Calculated properties

compound, symmetry, system, observed, theory, remark, result
rhombohedral indium aluminum oxide InAlO₃, R32, -, -, PBE+D3(BJ), -, computed band gap 2.5 eV
trigonal calcium zinc antimonide CaZn₂Sb₂, P3̄m1, "(112̄0) surface, 4.4 Å film", -, DFT (LDA), -, surface energy 0.6 J/m2
hexagonal Li₂CSe₃, P6₃/mcm, "neutral missing selenium atom, 36-atom cell, from the pure elements", -, DFT-r2SCAN, doubtful: it includes the strain energy of another functional's geometry, formation energy 0.1 eV
rhombohedral WSSe, R3m, "isolated sheet, 3 layers", -, PBE+D3(BJ), -, mean distance to the nearest neighbour 2.454 Å; height between the outermost atoms 15.70 Å; mean spacing of the layers 6.218 Å
β-Si₃N₄, -, "(0001) surface, 4.4 Å film", Si3N4 (amorphous): electron affinity 2.1 eV, DFT (LDA), -, electron affinity 4.9 eV
rhombohedral magnesium indium antimonide Mg₄InSb, R3̄m, "neutral magnesium antisite on the indium site, 24-atom cell", -, DFT-PBE, -, density of states within about 0.4 eV of the Fermi level 0.251 states/eV per atom
alpha-MoSi₂, I4/mmm, "neutral carbon interstitial, 27-atom cell", -, DFT (LDA), -, density of states within about 0.4 eV of the Fermi level 0.180 states/eV per atom
trigonal ZrSnSSe₃, P3m1, "antimony replacing tin, 1 in 4", -, rev-vdW-DF2, -, computed gap between filled and empty levels 0.000 eV
rhombohedral As₂Se₃, R3̄m, -, As2Se3 (amorphous): optical gap 1.8 eV (approximate), r2SCAN+rVV10, -, computed band gap 0.3 eV
orthorhombic thallium vanadium oxide TlVO₃, Pbcm, "(010) surface, 21.9 Å film", -, DFT-r2SCAN, -, electron affinity 4.2 eV
tetragonal LuNi₂B₂C, I4/mmm, "(100) surface, 5.2 Å film", -, DFT-r2SCAN, -, work function 4.2 eV
2H-LaBr₂, P6₃/mmc, "isolated sheet, 4 layers", -, PBE+D3(BJ), -, work function 4.0 eV
TaWMo, Cmmm, -, -, DFT-r2SCAN, -, formation energy -0.1 eV/atom
orthorhombic potassium sodium chloride KNa₂Cl₃, Immm, -, -, r2SCAN+D3(BJ), -, lowest optical phonon at the zone centre (negative if imaginary) 77.28 cm⁻¹
rhombohedral AlGa₃SbAs₃, R3m, -, -, MACE-MPA-0+D3(BJ) (machine-learned potential), -, formation energy -0.3 eV/atom
rhombohedral lithium silver chloride LiAgCl₂, R3̄m, -, -, PET-MAD-S 1.6 (machine-learned potential), -, volume 19 Å³/atom
cubic SrSnO3, Pm-3m, -, SrSnO3 (Pnma): volume 13.13 Å³/atom (diffraction), DFT-PBE, -, volume 14 Å³/atom
triclinic In₂ScGaAl₄O₁₂, P1, -, -, SevenNet-0 (machine-learned potential), -, bulk modulus 145 GPa
trigonal indium gallium aluminum arsenide InGaAlAs₃, P3m1, "(112̄0) surface, 8.3 Å film", -, HSE06@PBE, -, computed band gap 1.8 eV
tetragonal calcium palladium arsenide CaPd₂As₂, I4/mmm, "(100) surface, 4.3 Å film", -, PET-OMat-S (machine-learned potential), -, surface energy 0.6 J/m2
rhombohedral ordered Ga₀.₂Al₀.₈Sb, R3m, "(112̄0) surface, 8.7 Å film", -, DFT-r2SCAN, -, electron affinity 4.0 eV
wurtzite AgBr, P6₃mc, -, AgBr (Fm-3m): volume 24.04 Å³/atom (diffraction), PET-MAD-S 1.6 (machine-learned potential), -, volume 30 Å³/atom
rhombohedral silver lithium technetium chloride AgLiTcCl₆, R3, "nickel replacing lithium, 1 in 4", -, DFT-PBEsol, "doubtful: the cells may be in different spin or electronic states, so their differences needn't come from the stated change", density of states within about 0.4 eV of the Fermi level 0.207 states/eV per atom; spin polarisation near the Fermi level -21.62 %; net spin moment of the cell 3.084 μB; largest spin moment on one atom 1.779 μB
CdHgZn2Cl8, -, sheet, -, DFT-PBE, -, ionization energy 7.6 eV